DFT results

Task: estimate the HSE result for CoRuTaMg (F-43m, cubic).
Answer: density of states within about 0.4 eV of the Fermi level 0.121 states/eV per atom

Task: estimate the vdW-DF-cx result for an Ir-on-Si substitution in tantalum disilicide (TaSi2) (P3112, trigonal) (1 in every 18 substituted).
Answer: density of states within about 0.4 eV of the Fermi level 0.361 states/eV per atom

Q: What does r²SCAN+SOC give for an In-on-Al substitution (site 2 of 4) in ordered Ba0.25Ca0.75Al2 (Cm, monoclinic) (1 in every 24 substituted)?
A: The density of states within about 0.4 eV of the Fermi level is 0.475 states/eV per atom.

Task: estimate the v2-sregTM result for Ga substituting for B in W2B (I4/mcm) (1 in 8).
Answer: density of states within about 0.4 eV of the Fermi level 0.544 states/eV per atom

Task: estimate the r²SCAN+rVV10 result for Ca3Sn5GeP6 (Cm).
Answer: density of states within about 0.4 eV of the Fermi level 0.111 states/eV per atom and energy of mixing from CaGe2P2 and CaSn2P2 in the R-3m structure 5.064 meV/atom

Task: estimate the r²SCAN+rVV10 result for NbW2 (P21/m).
Answer: density of states within about 0.4 eV of the Fermi level 0.443 states/eV per atom

Q: What does r²SCAN+rVV10 give for Ni3Pd3FeMn2 (R32, rhombohedral) (remark: not the ground state)?
A: The density of states within about 0.4 eV of the Fermi level is 0.702 states/eV per atom, the spin polarisation near the Fermi level is -55.16 % and the largest spin moment on one atom is 3.874 μB.

Task: estimate the GGA-PBEsol result for a Zn-on-Ta substitution (6-fold site) in ε-tantalum mononitride (P-62m, hexagonal) (1 in every 18 substituted).
Answer: density of states within about 0.4 eV of the Fermi level 0.157 states/eV per atom

Q: What does AM05 give for an Ag-on-Ni substitution in Sn4AuNi2 (R-3m, rhombohedral) (1 in every 8 substituted)?
A: The density of states within about 0.4 eV of the Fermi level is 0.392 states/eV per atom.

Task: estimate the r²SCAN result for P substituting for O in Zr6NO (P-31c) (1 in 4).
Answer: density of states within about 0.4 eV of the Fermi level 0.628 states/eV per atom

Task: estimate the SCAN result for AgRh2Sr6 (P-31m, trigonal).
Answer: density of states within about 0.4 eV of the Fermi level 0.545 states/eV per atom

Q: What does GAM give for Br substituting for Se (next to 3 Ta) in a sheet of VTaCSe2 (5.56% Br)?
A: The density of states within about 0.4 eV of the Fermi level is 0.333 states/eV per atom.

Q: What does r²SCAN+SOC give for the neutral N interstitial in Y6Sb5Se (C2/m, monoclinic) (36 atoms per supercell)?
A: The density of states within about 0.4 eV of the Fermi level is 0.188 states/eV per atom.

Task: estimate the DFT-LDA result for a neutral vacancy on the Pd sublattice in Ni6PdV (P4/mmm, tetragonal) (32 atoms per supercell).
Answer: density of states within about 0.4 eV of the Fermi level 1.354 states/eV per atom, spin polarisation near the Fermi level -8.98 %, net spin moment of the cell 2.392 μB and largest spin moment on one atom 0.188 μB

Task: estimate the GFN1-xTB (tight binding) result for a neutral vacancy on the Se sublattice (site 1 of 3) in Ti5Se8 (C2/m, monoclinic) (26 atoms per supercell) (remark: doubtful: it relaxed to a cell whose proportions differ from the given one's by over 8%).
Answer: density of states within about 0.4 eV of the Fermi level 2.622 states/eV per atom

Q: What does r²SCAN give for a Ru-on-Rh substitution (site 1 of 2) in Rh3Ir (I4/mmm, tetragonal) (1 in every 24 substituted)?
A: The density of states within about 0.4 eV of the Fermi level is 1.150 states/eV per atom.

Task: estimate the WC result for Cu4Ge (P4/nbm, tetragonal).
Answer: density of states within about 0.4 eV of the Fermi level 0.271 states/eV per atom

Q: What does r²SCAN+rVV10 give for a Ca-on-Sr substitution in GaCuNiSr (R3m, rhombohedral) (1 in every 8 substituted)?
A: The density of states within about 0.4 eV of the Fermi level is 0.501 states/eV per atom.

Task: estimate the MS-B86bl result for an Ir-on-Co substitution (14-fold site) in NiPt2Co3Fe6 (P4mm, tetragonal) (with 16.7% iridium).
Answer: density of states within about 0.4 eV of the Fermi level 0.707 states/eV per atom, spin polarisation near the Fermi level -47.93 %, net spin moment of the cell 47.32 μB and largest spin moment on one atom 3.087 μB

Q: What does r²SCAN+rVV10 give for the neutral C interstitial in PbScBa2O6 (Fm-3m, cubic) (30 atoms per supercell) (remark: doubtful: the average over energy may be far from the value at the Fermi level itself, and can even change the other way)?
A: The density of states within about 0.4 eV of the Fermi level is 0.089 states/eV per atom.

Q: What does r²SCAN give for a neutral Au-on-Si antisite in Al4Au2YSi (P4/nmm, tetragonal) (32 atoms per supercell)?
A: The density of states within about 0.4 eV of the Fermi level is 0.239 states/eV per atom.

Q: What does r²SCAN give for a neutral Se vacancy (site 6 of 10) in Nb4WSe10 (Cm) (45-atom cell)?
A: The density of states within about 0.4 eV of the Fermi level is 0.568 states/eV per atom.

Q: What does HSE give for an Al-on-Ge substitution (4-fold site) in PtCu4Ca2Ge3 (C222, orthorhombic) (1 in every 9 substituted)?
A: The density of states within about 0.4 eV of the Fermi level is 0.314 states/eV per atom.

Task: estimate the GGA-PBEsol result for Si substituting for Ge in YNi2GeP (I4mm) (1 in 5).
Answer: density of states within about 0.4 eV of the Fermi level 0.506 states/eV per atom

Q: What does SOGGA give for inverse trirutile V2WO6?
A: The density of states within about 0.4 eV of the Fermi level is 0.515 states/eV per atom, the spin polarisation near the Fermi level is 76.19 % and the largest spin moment on one atom is 1.691 μB.
Measurements on V2WO6 (P42/mnm) find an ordered moment of 0.9 μB (for V, neutron powder diffraction).

Task: estimate the DFT-LDA result for a neutral vacancy on the Ga sublattice (6-fold site) in Ga2Ba4O (P21/m, monoclinic) (28 atoms per supercell).
Answer: density of states within about 0.4 eV of the Fermi level 0.738 states/eV per atom

Q: What does LDA+SOC give for a neutral W vacancy (site 1 of 3) in VW3Se8 (Pmm2) (24-atom cell)?
A: The density of states within about 0.4 eV of the Fermi level is 0.384 states/eV per atom.

Q: What does r²SCAN give for La6Ir2PtNi (R3)?
A: The density of states within about 0.4 eV of the Fermi level is 0.745 states/eV per atom.

Task: estimate the SCAN+rVV10 result for InRh3Mg3 (R-3m, rhombohedral).
Answer: density of states within about 0.4 eV of the Fermi level 0.293 states/eV per atom

Task: estimate the SG4 result for a neutral vacancy on the Rh sublattice (site 1 of 4) in CuRh9Ti2 (P4/mmm, tetragonal) (48 atoms per supercell).
Answer: density of states within about 0.4 eV of the Fermi level 0.999 states/eV per atom

Task: estimate the r²SCAN result for a neutral Ga-on-La antisite in La2Pd4GaAs3 (P-4m2) (30-atom cell).
Answer: density of states within about 0.4 eV of the Fermi level 0.474 states/eV per atom

Task: estimate the rMS-RPBEl result for a Hg-on-Au substitution in CuAgAuPd (P4mm, tetragonal) (1 in every 8 substituted).
Answer: density of states within about 0.4 eV of the Fermi level 0.340 states/eV per atom